{"compound": "Ir₃TeBr₇", "space_group": "No. 156", "method": "HSE06", "calculated band gap [eV]": 2.30}
{"compound": "MnO₂", "space_group": "No. 59", "method": "r2SCAN+rVV10", "atomic volume [Å³ per atom]": 10.1, "experiment": "MnO2 (P42/mnm): volume = 9.21 Å³/atom (diffraction)"}
{"compound": "KLi4Eu2Sb4", "space_group": "Immm", "method": "r2SCAN", "formation energy per atom [eV atom⁻¹]": -0.90}
{"compound": "Ba₂Pt₂Ge", "space_group": "No. 43", "method": "PBE", "net spin moment [μB/atom]": 0.00}